DFT results

| Formula | Symmetry | System | Method | Remark | Result | lab value |
|---|---|---|---|---|---|---|
| Al2S3 | I41md, tetragonal | keeping the Al2Se3 lattice | PBEsol | - | Hill-averaged shear modulus G_H 18.33 GPa; Young's modulus E in the Hill approximation 42.17 GPa; elastic stiffness constant C11 59.86 GPa; elastic stiffness constant C12 0.97 GPa; elastic stiffness constant C13 4.68 GPa | - |
| Ni3IrGe2 | P3m1, trigonal | - | PBEsol | - | density of states within about 0.4 eV of the Fermi energy 0.605 states/eV per atom | - |
| Al3B3N3SbP2 | P31m | +1.5% biaxial strain in the (0001) plane, other dimensions held | DD-r2SCANH | - | computed band gap E_g 1.37 eV | - |
| Li2SiTeO6 | R3, rhombohedral | - | PBE0+SOC | - | computed lowest direct bandgap 6.714 eV; Hill-averaged shear modulus G_H 42.30 GPa; Young's modulus E in the Hill approximation 110.4 GPa; elastic stiffness constant C11 327.0 GPa; elastic stiffness constant C12 117.1 GPa; elastic stiffness constant C13 9.39 GPa | - |
| SnSrP2O8 | C2/m, monoclinic | - | vdW-DF | - | computed band gap E_g 3.93 eV | SnSrP2O8 (phase not stated): optical gap 3.76 eV (UV absorption edge, UV-Vis absorption) |
| Cd4S2SeTe | P3m1 | -3% uniaxial strain along [0001], other dimensions held | MACE-MPA-0 (machine-learned potential) | without LO-TO splitting | ω_max(Γ) 271 cm^-1 | - |
| VRh2Ga | I4/mmm | - | TASK | - | density of states within about 0.2 eV of the Fermi energy 0.521 states/eV per atom; avg. Fermi velocity v_F 4.066 10⁵ m/s; DOS spin polarization near E_F 44.88 %; largest on-site spin moment 1.300 Bohr magnetons | - |
| BiOF | R-3m, rhombohedral | - | PET-OMat-S+D3(BJ) (machine-learned potential) | - | volume 15.4 A^3/atom | BiOF (P4/nmm): volume 14.66 Å³/atom (diffraction) |